Simulation summary

Experimentally, bulk AsP (alloy, Cmce) has a band gap of 0.23 eV (FTIR absorption). HSEsol gives a 2D sheet of AsP (C2, #5) (number of layers: 2) a calculated minimum direct energy gap of 0.792 eV.
Experimentally, bulk In0.25Ga0.75Sb (alloy, F-43m) has a band gap of 0.5 eV (polycrystal, 300 K, electrical and optical). PBE predicts that the ordered In0.25Ga0.75Sb (11-20) surface (R3m, #160) (4.5 Å thin film) has a calculated minimum direct energy gap of 1.282 eV.